First-principles data

ZrSi6C5Ge2 (space group R3m) | PBEsol | formation energy: 0.11 eV per atom
KLiSe (space group P4/nmm), +0.8% uniaxial strain along [100] | PET-OMat-S (machine-learned potential) | volume: 25.0 Å³ per atom [experimental value: unstrained KLiSe (P4/nmm): volume 24.62 Å³/atom (diffraction)]